Computed values

Within PBEsol+D3, Al3GaPSb2As in Pm (remark: doubtful: it includes the strain energy of another functional's geometry) is found to have a heat of formation of -0.25 eV/atom. Within r²SCAN, the Au_Ag defect in Al6Ag in R-3 (1/4 substitution) is found to have an electronic density of states near the Fermi level (within about 0.4 eV) of 0.356 states/eV per atom. Within PBEsol, a neutral Ge-on-Se antisite in GeSb2Se2Te2 in R-3m (28-atom cell) is found to have an electronic density of states near the Fermi level (within about 0.4 eV) of 0.381 states/eV per atom. Within PBE, SnNi3PbS2 in R-3m (remark: doubtful) is found to have an electronic density of states near the Fermi level (within about 0.4 eV) of 0.483 states/eV per atom. Within HSE06@PBE, a (010) slab of SnBaS2 in P21/c (6.0 Å thick layer) is found to have a conduction band minimum below the vacuum level of 1.63 eV. The H_i^{×} defect in A15 PbNb3 (supercell of 32 atoms, under lead-rich conditions) was studied in r²SCAN (remark: doubtful: it includes the strain energy of another functional's geometry), where its E_form equals -0.23 eV. Within r²SCAN, LaSi2TaO8 in I-4m2 is found to have a calculated minimum vertical band gap of 3.553 eV. In experiments on CdCr2S4 (Fd-3m), the ordered moment is 3 μB (normal cubic spinel, single crystal, for Cr, 2 K, SQUID magnetometry). spinel cadmium chromium sulfide in Fd-3m was studied in PBE, where its G_VRH equals 31.97 GPa, its E_Hill equals 84.89 GPa, its stiffness matrix element C11 equals 111.3 GPa, its stiffness matrix element C12 equals 67.58 GPa, its stiffness matrix element C44 equals 41.26 GPa and its max. atomic spin moment m_s equals 2.721 μ_B. The (110) surface of B2 FeRh in Pm-3m (12.6 Å film) was studied in WC, where its net spin moment equals 2.10 μB/atom. WNbS2Se2 in P-6m2 was studied in optB88-vdW, where its electronic density of states near the Fermi level (within about 0.4 eV) equals 0.401 states/eV per atom. Within TPSS, Al5Ga3Sb2As6 in Cm is found to have a hole conductivity effective mass (directional harmonic mean) of 0.164 m_0. Within LDA, the (100) surface of Hg4ZnTe5 in I-4m2 (9.3 Å film) (remark: doubtful: it includes the strain energy of another functional's geometry) is found to have a surface formation energy of 0.27 J m-2.